First-principles data

DFT-r2SCAN gives tetragonal Mn2FeSn intermetallic (P4/mmm, tetragonal) (using the Mn2FeGe cell parameters) (remark: doubtful: it relaxed to a cell whose proportions differ from the given one's by over 8%) a density of states within about 0.2 eV of the Fermi level of 0.379 states/eV per atom, a mean Fermi velocity of 2.735 10⁵ m/s, a spin polarisation near the Fermi level of -21.45 % and a largest spin moment on one atom of 3.013 μB. DFT-r2SCAN predicts that hcp nickel (P6_3/mmc, hexagonal) (-1.5% [0001] uniaxial strain) has a density of states within about 0.2 eV of the Fermi level of 1.915 states/eV per atom, a mean Fermi velocity of 2.247 10⁵ m/s, a spin polarisation near the Fermi level of -85.58 % and a largest spin moment on one atom of 0.761 μB. In the lab, unstrained Ni (Fm-3m) shows an ordered moment of 0.62 μB (for Ni, neutron scattering). DFT-PBEsol gives LaZnSi2 (P21/m) (+1.5% uniaxial strain along [100]) a volume of 19 Å³/atom. DFT-r2SCAN predicts that orthorhombic Cu2MnSnS4 (copper manganese tin sulfide) (Fmm2, orthorhombic) has a transverse speed of sound in a polycrystal of 2.409 km/s and an elastic Debye temperature of 295.3 K. DFT-r2SCAN gives Hf3IrHg2Al3 (P-62m) (at 12 GPa) a volume of 17 Å³/atom. PET-OMat-S (machine-learned potential) gives cubic MnCo2 intermetallic (Fd-3m, cubic) (using the TiCo2 cell parameters) a longitudinal speed of sound in a polycrystal of 5.419 km/s, a transverse speed of sound in a polycrystal of 2.569 km/s and an elastic Debye temperature of 373.5 K. DFT-HSE06 predicts that Ag3AsSSe3 (Cm) has a calculated smallest direct gap of 0.829 eV. DFT-HSE06 gives orthorhombic PdFeOTe (Pmmn, orthorhombic) (parallel magnetic moments) a magnetic moment of 1.0 μB/atom. PET-MAD-S 1.6 (machine-learned potential) gives Ti3Ru2Ir (I4/mmm) (I4/mmm order with 56% unlike pairs) an energy relative to the P4/mmm order of -9.633 meV/atom. DFT-PBEsol predicts that Mg3La3Pt2Pd (P-62m) (+1% biaxial strain in the (0001) plane, other dimensions held) has a density of states within about 0.2 eV of the Fermi level of 0.731 states/eV per atom, an energy relative to the unstrained cell of 2.196 meV/atom and a mean in-plane stress, positive in tension of 1.489 GPa. rMS-RPBEl predicts that tetragonal RuIrNi3Al5 intermetallic (P4mm, tetragonal) (biaxially strained by +1% in the (001) plane) has a calculated band gap of 0.0 eV. PET-OMAD-S (machine-learned potential) predicts that orthorhombic Zr3C2N (Immm, orthorhombic) has a bulk modulus of 223 GPa.